DFT results

Ga4AlN5 in R3m by optB86b-vdW -> calculated smallest direct gap 2.091 eV; vs observed: Al0.2Ga0.8N (alloy, P63mc): band gap = 3.81 eV (film, photoluminescence peak)
HgSb2Se2Cl2 in C2/m, #12, +0.8% biaxial strain in the (001) plane by r²SCAN+D3(BJ) -> calculated smallest direct gap 1.237 eV
NaLi3Cl2I2 in C2, #5 by DD-RSH-CAM+SOC -> calculated smallest direct gap 6.708 eV
CaB2S4 in Cccm, #66 by HSE06 -> calculated smallest direct gap 3.315 eV
TlScCdF6 in P312, #149, on the lattice of CsScCdF6 by r²SCANh -> calculated smallest direct gap 6.291 eV
Ca3NF3 in P21/m, #11 by HSE06 -> calculated smallest direct gap 3.419 eV
Ga2AlBP4 in Amm2, -3% uniaxial strain along [010] by HSE06 -> calculated smallest direct gap 1.671 eV
CaGe4O9 in C2, #5 by PBEsol -> calculated smallest direct gap 3.229 eV
ZrS3 in P21/m, #11, +2.25% uniaxial strain along [100], other dimensions held by TM -> calculated smallest direct gap 1.266 eV; vs observed: unstrained ZrS3 (ZrSe3 type, P21/m): smallest direct gap = 2.57 eV (single crystal, E perpendicular to b, optical absorption)
MgTiIrGa in F-43m, #216 by r2SCAN -> calculated smallest direct gap 1.376 eV
GaAl2N3 in Immm, #71, -2.4% uniaxial strain along [010], other dimensions held by MN12-SX -> calculated smallest direct gap 4.737 eV; vs observed: GaAl2N3 (alloy, P63mc): band gap = 4.87 eV (film, optical transmittance and reflectance)
Ba2LaNbO6 in C2/m, #12 by PBEsol -> calculated smallest direct gap 3.259 eV